{"formula": "hexagonal ordered V2Ga0.5Al0.5N", "sg": "P-6m2", "case": "no spin", "xc": "DFT (r2SCAN)", "cell volume per atom [Å^3/atom]": 11.5}
{"formula": "hexagonal Hf5CuPb3", "sg": "P63/mcm", "xc": "DFT (r2SCAN)", "Wulff shape elongation": 1.13, "flatness of the minimum-surface-energy crystal shape": 1, "fraction of the Wulff shape covered by the predominant {hkl} family [%]": 51.5, "area-averaged γ of the equilibrium crystal shape (ECS) [J/m2]": 1.35, "formation energy E_f of 5 nm NPs [eV atom⁻¹]": 0.054, "Wulff crystal sphericity": 0.93}
{"formula": "K3TcN3", "sg": "P21/c", "xc": "DFT (r2SCAN)", "cell volume per atom [Å^3/atom]": 19.4}
{"formula": "ZrTiN", "sg": "Pmmn", "xc": "DFT (r2SCAN)", "formation energy [eV atom⁻¹]": -1.35}
{"formula": "orthorhombic La2Cu2Ag", "sg": "Cmmm", "xc": "DFT (LDA)", "net spin moment [μ_B/atom]": 0.00}
{"formula": "Mg2Si2As3P", "sg": "C2", "case": "(11-1) surface", "xc": "r2SCAN+rVV10", "semilocal electron affinity χ = E_vac − EC [eV]": 3.96, "semilocal ionization energy [eV]": 5.41}
{"formula": "elpasolite Rb2NaYF6", "sg": "Fm-3m", "xc": "DFT (r2SCAN)", "formation energy [eV atom⁻¹]": -3.58}
{"formula": "tetragonal In2SnTe", "sg": "I-42d", "case": "start: r²SCAN", "xc": "GW (G₀W₀@r2SCAN)", "theoretical energy gap [eV]": 0.23}
{"formula": "ScMg2Au3", "sg": "P-3m1", "case": "(11-20) surface", "xc": "DFT (r2SCAN)", "E_surf [J/m2]": 1.05}
{"formula": "monoclinic CsSrAsTe3", "sg": "P21/c", "xc": "r2SCAN+rVV10", "ρ [g/cc]": 4.90, "decomposition energy (negative if stable) [meV atom⁻¹]": 44, "cohesion energy [eV atom⁻¹]": 3.23}
{"formula": "tetragonal ordered Mg0.4Cd0.2Zn0.4S", "sg": "I-4m2", "case": "neutral vacant Cd site", "xc": "DFT (r2SCAN)", "change in net magnetic moment per vacancy [Bohr magnetons]": 0.00}
{"formula": "tetragonal YPS4 (yttrium thiophosphate)", "sg": "I41/acd", "xc": "r2SCAN+rVV10", "cell volume per atom [Å^3/atom]": 22.5, "measured": "volume 22.47 Å³/atom (diffraction)"}